Simulation summary

rocksalt zirconium mononitride by DFT (r2SCAN) => Drude plasma frequency calculated with r2SCAN 8.90 eV, electrical resistivity of a square nanowire 8 nm wide at room temperature (r2SCAN) 20.8 μΩ-cm, phonon-limited electrical resistivity at 77 K from the Ziman formula 1.39 μΩ-cm, phonon-limited (1/ρ)(dρ/dT) at room temperature from r2SCAN 0.42 % per K, r2SCAN Drude scattering time τ at room temperature 4.3 fs, maximum-to-minimum directional resistivity ratio from the r²SCAN functional 1 [lab value: ZrN (Fm-3m): plasma energy = 8.07 eV (at room temperature, by spectroscopic ellipsometry, on an epitaxial film)]
cubic potassium hexaiodoplatinate(IV) by hybrid DFT (HSE06) => theoretical direct band gap 1.12 eV [lab value: K2PtI6 (P4/mnc): optical gap = 1.36 eV (powder)]
NbSiTi$_{2}$ (space group I$\bar{4}$, No. 82) by DFT (r2SCAN) => total magnetic moment per atom 0.00 μB per atom
CrRbSe$_{4}$Sn (space group Pm, No. 6) by r2SCAN+rVV10, averaged at 300 K => avg. m$_{h}$* 1.01 m₀